Calculated properties

[vdW-DF2] C16H2Br2F10N4 (P-1), at 6 GPa: volume = 10.4 Å³/atom; vs expt.: C16H2Br2F10N4 (P-1) at ambient pressure: volume 12.45 Å³/atom (100 K, diffraction)
[GGA-PBEsol] Mn2Rh3Ge (P-3m1, no. 164): orbital part of the moment on the most strongly magnetic element = 0.023 μ_B, ν_H = 0.307, aggregate compressional wave velocity V_P = 5.854 km/s, transverse elastic wave velocity in the polycrystal = 3.087 km/s, Debye temperature Θ_D from the average sound velocity = 432.0 K
[GGA-PBEsol] WNi2 (I4/mmm, no. 139) (remark: doubtful: the cell is unstable against strain in DFT): single-crystal elastic constant C11 = 291.4 GPa, single-crystal elastic constant C12 = 308.5 GPa, single-crystal elastic constant C13 = 212.3 GPa, single-crystal elastic constant C33 = 479.4 GPa, single-crystal elastic constant C44 = 118.2 GPa
[rVV10] C4H20Cl6Ir2O6 (P-1), +1.6% biaxial strain in the (001) plane (remark: doubtful): electron effective mass m* = 3.41 m_0